DFT results

Q: What does HSE06 give for La6As2P3Te (#12)?
A: The ΔHf is -1.84 eV/atom.

Q: What does LDA give for ScCuP2Se6 (P-31c) (remark: doubtful: it includes the strain energy of another functional's geometry)?
A: The ΔHf is -0.47 eV/atom.

Task: estimate the PET-OMat-S (machine-learned potential) result for IrGe (#14).
Answer: ΔHf -0.20 eV/atom
Experiment gives IrGe (Pnma) a formation enthalpy of -66.21 kJ/mol (direct synthesis calorimetry).

Q: What does RPA@r²SCAN give for Ti2RuRh5 (I4/mmm)?
A: The ΔHf is -0.55 eV/atom.

Q: What does MACE-MPA-0 (machine-learned potential) give for SrSnTi2O6 (R3) (remark: doubtful: it relaxed to a cell whose proportions differ from the given one's by over 8%)?
A: The ΔHf is -2.82 eV/atom.

Task: estimate the r²SCAN result for Ba2Cu2BiSb (#115).
Answer: ΔHf -0.52 eV/atom

Task: estimate the PBEsol result for ZrPd2O6 (#162).
Answer: ΔHf -1.38 eV/atom

Task: estimate the PBEsol result for HfPd2Cu (P4/mmm).
Answer: ΔHf -0.52 eV/atom

Q: What does r²SCAN give for Ni3Ag6Sn2Bi (P3m1)?
A: The ΔHf is 0.13 eV/atom.

Task: estimate the PBEsol result for TaNb2Mo3 (#139) (I4/mmm order with 56% unlike pairs).
Answer: ΔHf -0.15 eV/atom

Task: estimate the r²SCAN result for NbTaGe (#139).
Answer: ΔHf -0.37 eV/atom

Q: What does optB88-vdW give for Pt3Ir2Al (Cmmm)?
A: The ΔHf is -0.27 eV/atom.

Q: What does PBEsol give for MgCdCu3Sn (#186)?
A: The ΔHf is -0.07 eV/atom.

Task: estimate the r²SCAN result for NiCr2S4 (C2/m) (remark: doubtful: it includes the strain energy of another functional's geometry).
Answer: ΔHf -0.76 eV/atom

Q: What does WC give for LiMgSc8Au2Zn4 (P2/m) (remark: doubtful: it includes the strain energy of another functional's geometry)?
A: The ΔHf is -0.38 eV/atom.

Q: What does OFR2 give for RhSbTe (#31) (remark: doubtful: it includes the strain energy of another functional's geometry)?
A: The ΔHf is -0.53 eV/atom.